Simulation summary

formula & symmetry & case & theory & remark & volume [Å³ per atom] & experimental value \\
\hline
Ga$_{2}$Se$_{3}$S$_{2}$ & Cm & - & r2SCAN+D3(BJ) & - & 22.9 & - \\
CrPS2 & C2/m & - & DFT (PBEsol) & doubtful: it relaxed to a cell whose proportions differ from the given one's by over 8% & 17.3 & - \\
Lu2Ru2O7 & Fd-3m & - & MACE-MPA-0 (machine-learned potential) & - & 11.8 & - \\
La2OsIrSi4 & Amm2 & - & DFT (PBEsol) & - & 18.7 & - \\
ordered Hf$_{0.5}$Ti$_{0.5}$Se$_{2}$ & P-1 & - & r2SCAN+D3(BJ) & - & 23.6 & - \\
Ga$_{5}$P$_{2}$AsSb$_{2}$ & I-4m2 & (001) plane strained biaxially by -3% & r2SCAN meta-GGA & - & 23.1 & - \\
Ni$_{3}$Fe & Pmmn & - & DFT (PBEsol) & - & 10.6 & Ni3Fe (Pm-3m): volume = 11.14 Å³/atom (diffraction) \\
Al$_{9}$Tl$_{3}$N$_{2}$ & P-3m1 & - & r2SCAN+D3(BJ) & - & 17.9 & - \\
Ir$_{3}$Pt$_{2}$Al$_{5}$ & P4/mmm & (001) plane strained biaxially by +2% & OFR2 & - & 13.8 & - \\
SrAgSb & P-6m2 & - & DFT (PBEsol) & - & 27.6 & SrAgSb (P63/mmc): volume = 27.93 Å³/atom (diffraction) \\
VWNi$_{8}$ & Pmmm & - & DFT (PBEsol) & - & 11.1 & - \\
HfSn$_{4}$S$_{4}$Se$_{6}$ & P3m1 & - & r2SCAN+D3(BJ) & - & 24.8 & - \\